Simulation summary

crystal & space group & system & method & remark & result & experiment \\
\hline
monoclinic ordered InTe0.5Se0.25S0.25 & Pm, No. 6 & freestanding sheet, layer count 2 & PBE0+D4 & - & electron affinity 3.85 eV & - \\
trigonal NbWC & P3m1, No. 156 & Ta substitutional on W (Ta_W), 1 in every 9 substituted & DFT-PBEsol & - & density of states within about 0.4 eV of the Fermi level 0.371 states/eV per atom & - \\
Li2HfF6 & P-31m & neutral Hf-on-Li antisite, 27-atom cell & MS2 & - & net spin moment of the cell 1 μB; largest spin moment on one atom 0.343 μB & - \\
cubic ordered Ta0.5Nb0.5 & Pm-3m, No. 221 & - & DFT-PBEsol & - & elastic constant C44 49.52 GPa; Poisson's ratio (Hill average) 0.375; longitudinal speed of sound in a polycrystal 4.535 km/s; transverse speed of sound in a polycrystal 2.030 km/s; elastic Debye temperature 262.2 K & Ta0.5Nb0.5 (alloy, Im-3m): Debye temperature = 239 K (calorimetric, T³ term of normal-state heat capacity) \\
rhombohedral ordered In0.5Ga0.5Se & R3m, No. 160 & freestanding sheet, 1-layer & HSE06@PBE & - & computed smallest direct gap 2.425 eV & - \\
orthorhombic IrCo2NiAl4 & Pmm2, No. 25 & neutral Al monovacancy (V_Al) (next to 2 Co, 4 Ir and 2 Ni), 32-atom cell, chemical potentials of the pure elements & MACE-MPA-0 (machine-learned potential) & - & formation energy 2.56 eV & - \\
tetragonal AlCu & P4/mmm, No. 123 & Co substitutional on Cu (Co_Cu), +1.5% (001) epitaxial strain, dopant fraction 1/16 & DFT-PBEsol & - & substitution energy -1.39 eV & - \\
LiNbO3-type lithium tantalate & - & Zr substitutional on Ta (Zr_Ta), 1 in every 8 substituted & DFT-PBE & - & net spin moment of the cell 0.999 μB; largest spin moment on one atom 0.074 μB & - \\
NaCdSb & Pnma & (010) surface, 4.7 Å film & DFT (LDA) & - & electron affinity 3.49 eV & - \\
AuIn2 & Fm-3m & (110) surface, 9.2 Å film & DFT-r2SCAN & - & work function 4.30 eV & - \\
2H-zinc(II) selenide & - & +2% biaxial strain in the (0001) plane & DFT-HSE06 & - & computed widest gap near the Fermi level 2.418 eV; computed gap between filled and empty levels 2.418 eV & unstrained ZnSe (wurtzite, P63mc): band gap = 2.8 eV \\
marcasite-type RuP2 & Pnnm & (100) surface, 12.8 Å film & DFT-PBEsol & - & surface energy 2.76 J/m2 & - \\
orthorhombic CsHClF(010) slab & Ima2, No. 46 & 3.4-Å-thick slab & DFT-HSE06 & - & electron affinity 1.37 eV & - \\
rhombohedral ordered Zn0.5Cd0.5CO3 & R-3, No. 148 & - & DFT-PBEsol & - & mean electronic relative permittivity 3.448; long-wavelength refractive index (mean over directions) 1.857; birefringence (extraordinary less ordinary index) -0.255 & - \\
orthorhombic PdNiInSb(100) slab & Pmn21, No. 31 & 3.6-Å-thick slab & DFT-r2SCAN & - & surface energy 0.84 J/m2 & - \\
Sc2In2AlGaN6 & Pmm2 & Cd substituting for In (site 2 of 2), 1 in 4 & SevenNet-0 (machine-learned potential) & - & substitution energy 0.50 eV & - \\
ordered Hf0.5Zr0.5Se0.75S1.25 & - & freestanding sheet & HSE06@PBE & - & electron affinity 4.79 eV & - \\
orthorhombic ordered Ta0.5Nb0.5N & Pmma, No. 51 & neutral Nb monovacancy (V_Nb), 32-atom cell, chemical potentials of the pure elements & DFT (LDA) & doubtful: it includes the strain energy of another functional's geometry & formation energy 2.38 eV & - \\
monoclinic ScIn3O6 & Cm, No. 8 & - & DFT-PBEsol & - & electron effective mass 0.25 m_e & - \\
InGa3Se4 & Cm & sheet, 1 layer & PBE+D3(BJ) & doubtful & ionization potential 5.85 eV & - \\
HfTi3N4 & R-3m & W substituting for Ti (site 2 of 2), 1 in 12 & DFT-PBE & - & density of states within about 0.4 eV of the Fermi level 0.402 states/eV per atom & - \\
C40 tantalum disilicide(0001) slab & P6222, No. 180 & 10.9-Å-thick slab & DFT-PBEsol & doubtful: it includes the strain energy of another functional's geometry & surface energy 2.61 J/m2 & - \\
PtTeS & - & freestanding sheet & rSCAN & - & ionization potential 5.15 eV & - \\
ferroelectric LiNbO3 & R3c & neutral Nb-on-Li antisite, 40-atom cell & DFT-PBEsol & - & computed widest gap near the Fermi level 2.645 eV; computed gap between filled and empty levels 0.000 eV & undoped LiNbO3 (R3c): band gap = 3.76 eV (powder, diffuse reflectance) \\
monoclinic ordered W0.5Mo0.5S2 & Cm, No. 8 & freestanding sheet, 1-layer & PBE+D3(BJ) & - & electron affinity 3.98 eV & - \\
tetragonal Ba5Si3 & P4/ncc, No. 130 & neutral N interstitial (N_i), Si-rich limit, 32-atom supercell & DFT-r2SCAN & - & formation energy -1.16 eV & - \\
HfTiN2 & P2/m & - & DFT-r2SCAN & - & density of states within about 0.4 eV of the Fermi level 0.397 states/eV per atom & - \\
monoclinic hafnium dioxide & - & - & HSEsol & - & computed band gap 5.53 eV & band gap = 5.9 eV \\
hexagonal close-packed elemental silver(10-10) slab & - & 14.9-Å-thick slab & DFT-r2SCAN & doubtful & density of states within about 0.2 eV of the Fermi level 0.253 states/eV per atom & - \\
AlInGa2S6 & R3 & - & SCAN & - & electron effective mass 0.14 m_e & - \\
RhGe & Pnma & - & AM05 & - & density of states within about 0.2 eV of the Fermi level 0.473 states/eV per atom & - \\
Zr3Cl4F2 & - & sheet & DFT-PBEsol & - & ionization potential 4.05 eV & - \\